Calculated properties

Ba2SeH2 in P-3m1 | HSE06 (remark: without LO-TO splitting) | highest optical phonon frequency at Γ: 751 1/cm
NaLuTe2 in R-3m | PET-OMAD-S+D3(BJ) (machine-learned potential) | formation energy per atom: -1.08 eV per atom
Cs2HfF6 in Fm-3m | PBEsol | static relative permittivity: 8.1
Ta2MoIr in Fm-3m | r2SCAN+SOC | cell volume per atom: 16.2 Å³ per atom
CoCuPt8 in Cmmm | WC (remark: doubtful: it includes the strain energy of another functional's geometry) | excess enthalpy over a mechanical mixture of I4/mmm CoPt4 and I4/mmm CuPt4: 26.11 meV atom⁻¹
chalcopyrite MgSiAs2 in I-42d, +1.5% biaxial strain in the (001) plane | B3PW91 | theoretical lowest direct band-gap energy E_dir: 2.153 eV | E_strain: 2.448 meV atom⁻¹ | average in-plane stress (σxx + σyy)/2 (tensile > 0): 1.111 GPa; vs experimental value: unstrained MgSiAs2 (I-42d): optical gap 1.83 eV (at an unstated temperature)
HfS3 in P21/m | LDA (remark: without LO-TO splitting) | highest optical phonon frequency at Γ: 495 1/cm; vs experimental value: highest zone-centre phonon 525 cm⁻¹ (Bu diatomic S-S stretch, infrared transmission)
MnGaSn in I4mm, +1.5% biaxial strain in the (001) plane, other dimensions held | mBEEF | theoretical Eg: 0.00 eV
CuAu-ordered CuInS2 in P-4m2, -1% biaxial strain in the (001) plane | r2SCAN | cell volume per atom: 21.1 Å³ per atom; vs experimental value: unstrained CuInS2 (I-42d): volume 21.04 Å³/atom (diffraction)
Na2TlInF6 in R3, +4.5% shear strain between [0001] and [11-20] | SevenNet-0 (machine-learned potential) | E_strain: 1.223 meV atom⁻¹ | σ_shear: 0.505 GPa
NaBVO4 in I-4 | OFR2 | total magnetic moment per atom: 0.14 μ_B/atom
CrAl2Ga2 in Fmmm | HISS | theoretical Eg: 0.00 eV
W3Zn2CdAl6 in Fmmm | PET-OMat-S (machine-learned potential) | isotropic shear modulus μ (Hill approximation): 102.0 GPa | Young's modulus (Voigt–Reuss–Hill average): 246.9 GPa | maximum zone-centre vibrational frequency of the computational cell: 381.9 1/cm | excess enthalpy over a mechanical mixture of I4/mmm WZnAl2 and I4/mmm WCdAl2: 11.29 meV atom⁻¹ | Hill-averaged Poisson ratio: 0.210 | longitudinal wave velocity of the polycrystalline aggregate: 5.710 km/s
BaSeS in Cmcm | r2SCAN+D3(BJ) | theoretical lowest direct band-gap energy E_dir: 1.458 eV
MgAl2O4 spinel | HSE06 | theoretical Eg: 7.21 eV
SrZr2Pt2 in I4/mmm | PET-OMat-S (machine-learned potential) | isotropic shear modulus μ (Hill approximation): 35.73 GPa | Young's modulus (Voigt–Reuss–Hill average): 94.90 GPa | C11: 148.9 GPa | C12: 70.87 GPa | C13: 68.77 GPa | C33: 119.3 GPa